Calculated properties

* MgBeHg<sub>2</sub>S<sub>4</sub> [I-42m]: PET-OMAD-S (machine-learned potential) G<sub>VRH</sub> 22.45 GPa, VRH Young's modulus 60.36 GPa, C11 87.37 GPa, C12 55.49 GPa, C13 55.54 GPa, C33 76.27 GPa
* IrNiCu [I4mm]: r2SCAN+SOC average DOS within approximately ±0.2 eV of the Fermi level 1.246 states/eV per atom, Fermi-surface average of v<sub>F</sub> 2.509 10⁵ m/s
* RbH<sub>2</sub>I [Pmmn]: rVV10 average volume per atom 26.8 Å³ per atom
* cubic TiS2 [Fd-3m]: DFT-HSE06 calculated band gap 0.25 eV [measured: TiS2 (1T, P-3m1): band gap 0.17 eV]
* BiTeF [P3m1]: vdW-DF3-opt2 bulk modulus K 34 GPa
* GaAlSb<sub>2</sub> [P3m1], +2% axial strain along [0001] at fixed cross-section: TASK calculated direct gap E<sub>g</sub>,dir 0.847 eV
* Ag<sub>2</sub>Cu [I4/mcm]: DFT-PBEsol softest optical mode frequency at q = 0 (negative if unstable) 61.55 cm⁻¹
* VRh [P2/m], under biaxial strain of +1% in the (001) plane: DFT-r2SCAN average volume per atom 13.6 Å³ per atom [measured: unstrained VRh (P4/mmm): volume 13.58 Å³/atom (diffraction)]